When iron vanadium oxide (FeVO₃) [R3c] is calculated with r2SCAN+U, the shear modulus is 81 GPa and the E-modulus is 217 GPa. When Ba2Ag4O3 [Immm] is calculated with DFT-r2SCAN, the atomic volume is 18 Å3/atom. When LiInSnP2S [Pca21] (gap: HSE06, wavelength: 589, thickness: 500) is calculated with DFT-r2SCAN, the calculated EP at the smallest direct gap is 2.59 eV. When C1 Cl7 Tc1 [P1̄] is calculated with r2SCAN+rVV10, the atomic volume is 24 Å3/atom. We ran r2SCAN+rVV10 on Sb2 Se7 V1 [P1̄] and found that its D_calc is 4.84 g/cc, its E_compound − E_competing phases is 56 meV atom⁻¹ and its cohesive energy (E_coh) is 3.29 eV per atom. We ran r2SCAN+U on copper palladium oxide (Cu₃PdO₄) [Fmmm] and found that its spin-spiral energy gain over the lowest collinear state is 0.0 meV per magnetic atom, its spin-spiral rotation angle per unit length is 0 ° per nm, its departure from collinearity between the closest mutually rotated neighbouring moments in the spiral is 0.00 ° and its fractional lowering of the spin-twist energy by competing exchange is 150 %. We ran r2SCAN+rVV10 on tin telluride (SnTe₃) [P3̄m1] and found that its D_calc is 6.44 g/cc, its cohesive energy (E_coh) is 2.84 eV per atom and its electronic density of states at the Fermi level N(EF) is 0.22 per eV per atom. We ran DFT-r2SCAN on Mn8Si [R-3m] and found that its formation energy from the elements is 0.0 eV per atom. When Ba1 Cu3 O5 Sb1 [P222₁] is calculated with DFT-r2SCAN, the net spin moment is 0.0 μB/atom. When manganochromite (manganese chromite) is calculated with r2SCAN+U, the atomic volume is 11 Å3/atom. In experiments on it, the volume is 10.72 Å³/atom (diffraction). We ran DFT-r2SCAN on Nb3Mn [Pm-3n] and found that its atomic volume is 17 Å3/atom. When Mn(O₂)(SO₄)·4H₂O [C2/c] is calculated with r2SCAN+U+rVV10, the formation energy from the elements is -1.2 eV per atom. When B1 C1 Cr2 [Cmcm] is calculated with DFT-r2SCAN, the D_calc is 6.15 g/cc, the cohesive energy (E_coh) is 5.40 eV per atom and the electronic density of states at the Fermi level N(EF) is 0.481 per eV per atom. When the (0001) surface of CsZr3F13 [R-3m] is calculated with r2SCAN+rVV10, the specific surface energy is 0.2 J m-2. We ran r2SCAN+DMFT at 600 K with a fixed double counting on CrB-type VB [Cmcm] and found that its percentage of magnetic-ion-derived states at the poorer edge of the DMFT gap Eg, reported as 0 if Eg is zero or set by a wide band is 0.00 %. When Ag2HfSiO5 [Pna21] is calculated with r2SCAN+rVV10, the calculated smallest valence-to-conduction band separation at the same k-point is 1.66 eV. We ran DFT-r2SCAN on intermetallic MnIr₂Ga₂ [P3̄m1] and found that its formation energy from the elements is -0.4 eV per atom. When Ru2WO6 [P21/c] is calculated with DFT-r2SCAN, the largest atom-resolved magnetic moment is 0.80 Bohr magnetons, the spontaneous magnetization is 0.24 T, the abs(P(EF)) is 97 % and the FM stabilisation energy against the most favourable competing order is 6 meV per magnetic atom. We ran DFT-r2SCAN on V6SbP [F4132] and found that its net spin moment is 0.0 μB/atom. When zinc tungsten oxide (ZnWO₃) [C2/c] is calculated with r2SCAN+U, the calculated smallest valence-to-conduction band separation at the same k-point is 1.56 eV. We ran AMSET (on r2SCAN's bands) on copper magnesium tin sulfide [I4̄] (light: sun, lifetime: 1, gap: HSE06, bands: semilocal) and found that its electron mobility in the cell is 661.5 cm²/(V s) and its hole mobility μp in the solar cell is 35.3 cm²/(V s). When Cu1 F4 Fe2 O2 [P4₂/mnm] is calculated with r2SCAN+rVV10, the bulk modulus is 155 GPa. When Zr7C2 [R-3m] (no spin) is calculated with DFT-r2SCAN, the D_calc is 6.27 g/cc, the cohesive energy (E_coh) is 6.56 eV per atom and the electronic density of states at the Fermi level N(EF) is 0.855 per eV per atom. When NaCdAs [Pnma] is calculated with DFT-r2SCAN, the atomic volume is 23 Å3/atom. Measurements on it find a volume of 22.71 Å³/atom (diffraction).